r2SCAN+U predicts that Pb2MoO4 (P21/c) has a shear modulus of 14 GPa and a Young's modulus of 38 GPa.
phonons at Γ and the response to a field (r2SCAN) predicts that tetragonal copper mercury titanium selenide (Cu2HgTiSe4) (I-42m) (temperature: 600, bands: hse06, carriers: holes, doping: 19) has a static permittivity, as AMSET was given it of 20.2 and a polar phonon's effective energy of 13 meV.
PBEsol predicts that trigonal ScAsS (P3m1) has a formation energy of -1.34 eV per atom.
HSE06 predicts that tetragonal BaSrSn2Ge2Sb2As2 (P4_2) has a theoretical band gap of 0.35 eV.
Boltzmann equation in r2SCAN predicts that corundum-type Mg4Nb2O9 has a share of the lattice thermal conductivity that is tunnelling between modes at 300 K by the Boltzmann equation in r2SCAN of 8.29 %, a ratio of the best direction's lattice thermal conductivity to the worst's at 300 K by the Boltzmann equation in r2SCAN of 1.05, a lattice thermal conductivity in its worst direction at 300 K by the Boltzmann equation in r2SCAN of 7.41 W/(m K), a mean width of the phonons, as a share of their frequency, at 300 K by the Boltzmann equation in r2SCAN of 1.77 % and a mean lattice thermal conductivity in r2SCAN at 300 K of 7.5 W/(m K).
r2SCAN gives Be10O7N2 (P3m1) a volume of 6.9 Å³ per atom.
r2SCAN predicts that Au10Ga2Al33N35 (P3m1) has a formation energy of -1.35 eV per atom.
r2SCAN+DMFT at 600 K gives Cu2GaO4 (R-3m) (double counting: following, bands: r2scan, kelvin: 600) a resistivity's change with a tenth of the assumed scattering rate of 77 %.
r2SCAN+rVV10 predicts that trigonal LiNb3SbBr3Cl4 (P3m1) has a bulk modulus of 25 GPa.
B3LYP gives triclinic CaGe3Se4 (P1) a theoretical least direct gap of 2.52 eV, a theoretical band gap with spin-orbit coupling of 2.12 eV, a density of 4.38 g/cm³ and an energy above competing phases of 78 meV/atom.
HSE06 (with r2SCAN's spin-orbit coupling added) gives triclinic LiMg11HgAu5Al6O24 (P-1) (gap: HSE06, wavelength: 589, thickness: 500) a theoretical band gap with spin-orbit coupling of 2.00 eV and a theoretical excess of the least direct gap over the band gap with spin-orbit coupling of 0.18 eV.
ensemble Monte Carlo (on r2SCAN's valleys corrected by HSE06) predicts that orthorhombic Ge3SiO8 (Immm) (bands: hse06, direction: fastest, kelvin: 300, field: 300, length: 50) has a maximum drift velocity of electrons of 2.75 10⁷ cm/s, a field at which electrons reach 90% of their maximum velocity of 450 kV/cm, a drift velocity of electrons at 300 kV/cm of 2.11 10⁷ cm/s, a mean energy of electrons at 300 kV/cm of 0.108 eV, a mean velocity of electrons over their first 50 nm at 300 kV/cm of 2.04 10⁷ cm/s and an electron mobility along the field by Monte Carlo of 400 cm²/(V s).
HSE06 with spin-orbit coupling where it matters, at 300 K predicts that tetragonal silver magnesium indium telluride (AgMg2InTe4) (I-42m) has a density-of-states mass of the holes in HSE06 of 1.04 mₑ and a density-of-states mass of the electrons in HSE06 of 0.16 mₑ.
r2SCAN+U predicts that trigonal vanadium tungsten oxide (V2WO6) (P321) has a formation energy of -2.38 eV per atom.
r2SCAN+rVV10 gives a (01-12) slab of rhombohedral thorium molybdenum selenide (ThMo6Se8) (R-3) a surface energy of 0.92 J/m².
r2SCAN+rVV10 gives trigonal intermetallic Au2Al3(0001) surface (P-3m1) a work function of 4.43 eV.
PBEsol gives the (231) surface of PaSn4 (I4/m) a surface energy of 0.91 J/m².
r2SCAN predicts that cubic intermetallic V3Cr3Al2 (Ia-3d) has a density of 5.51 g/cm³, an energy above competing phases of 113 meV/atom, a cohesive energy of 4.04 eV/atom and a states at Fermi level of 0.78 per eV per atom.
r2SCAN predicts that orthorhombic potassium gold phosphide (K2AuP) (Cmcm) has a density of 4.54 g/cm³, an energy above competing phases of -60 meV/atom and a cohesive energy of 2.73 eV/atom.
r2SCAN+U gives V2WO8 (Pmmn) a theoretical least direct gap of 2.07 eV.
r2SCAN predicts that tetragonal intermetallic LiHg2Cd4Ga(101) surface (I4/mcm) has a surface energy of 0.40 J/m².
r2SCAN0 predicts that wurtzite magnesium monoxide has a volume of 11.6 Å³ per atom. Experiment gives MgO (Fm-3m) a volume of 9.34 Å³/atom (diffraction).
r2SCAN predicts that ZnGaF5 (P-1) has a theoretical least direct gap of 5.10 eV.
r2SCAN+U gives tetragonal palladium vanadium oxide (PdV4O9) (P4/n) a magnetic moment of 0.00 μB per atom.
r2SCAN predicts that orthorhombic Sc2GeSb (Cmcm) has a bulk modulus of 78 GPa.
r2SCAN's bands fitted to HSE06's (with spin-orbit coupling) gives monoclinic ZrTeS (C2/m) (temperature: 600, bands: hse06, doping: 20) a band gap of the bands used, in HSE06 with spin-orbit coupling, negative for an overlap of 0.14 eV.
r2SCAN predicts that Mo (Pm-3n) has a volume of 15.9 Å³ per atom. Measurements on Mo (Im-3m) find a volume of 15.58 Å³/atom (diffraction).
r2SCAN predicts that triclinic Mo8O15N (P1) has a shear modulus of 125 GPa and a Young's modulus of 324 GPa.
r2SCAN+rVV10 gives monoclinic Al3AsSe2S (Cm) a bulk modulus of 45 GPa.
r2SCANh gives NaAu (Fm-3m) a formation energy of -0.13 eV per atom.
r2SCAN gives cubic intermetallic HfTiV4 (F-43m) a formation energy of 0.07 eV per atom.
r2SCAN+D4 predicts that C49 HfSi2 (Cmcm) has a theoretical band gap of 0.00 eV. When HfSi2 (Cmcm) is measured, the band gap is 0 eV (metallic, no gap).